DFT-PBEsol gives SrAl2TiO6 [P4/mmm] (on the lattice of SrAl2ZrO6) a m_e* of 0.90 m_e.

PW91 gives Y2InN3 [P-3m1] (remark: without LO-TO splitting) a highest phonon wavenumber at q = 0 (without LO–TO splitting) of 547 1/cm.

DFT-PBEsol gives Sn₂Mn₃V₃ [Pm] (pressure: 5 GPa) a V/N of 13.6 Å³ per atom.

DFT-PBEsol predicts that ZnMgSSe [R3m] has a V/N of 18.0 Å³ per atom.

DFT (LDA) predicts that FeNi [Pm3̄m] has a total magnetic moment per atom of 1.64 μ_B/atom. Experiment gives Fe0.5Ni0.5 (alloy, Fm-3m) a saturation moment per atom of 1.69 μB (experimental value quoted from Swartzendruber et al.).

PW91 predicts that Hf2ZrTiO8 [P-42m] (-2.4% biaxial strain in the (001) plane) has a V/N of 10.7 Å³ per atom.

DFT-PBE predicts that SnGe5 [P3m1] has a V/N of 25.9 Å³ per atom.

LAK predicts that wüstite (iron(II) oxide) (+1% biaxial strain in (001), no Poisson relaxation) has a total magnetic moment per atom of 2.00 μ_B/atom.

PET-OMAD-S (machine-learned potential) gives Cu2PbPAs [P4mm] an elastic stiffness c11 of 76.68 GPa, an elastic stiffness c12 of 40.14 GPa, an elastic stiffness c13 of 50.09 GPa, an elastic stiffness c33 of 98.01 GPa and an elastic stiffness c44 of -8.48 GPa.

HSE06@PBE predicts that WMoS3Se [Cm] (-0.75% biaxial strain in the (100) plane) has a calculated minimum vertical band gap of 1.940 eV.

PET-MAD-S 1.6 (machine-learned potential) predicts that Ga₂InN₂As [Imm2] has a Debye temperature from elastic wave velocities of 349.4 K.

PBE+D3 predicts that rock-salt strontium oxide has a bulk modulus B_0 of 89 GPa. Experiment gives it a bulk modulus of 91 GPa.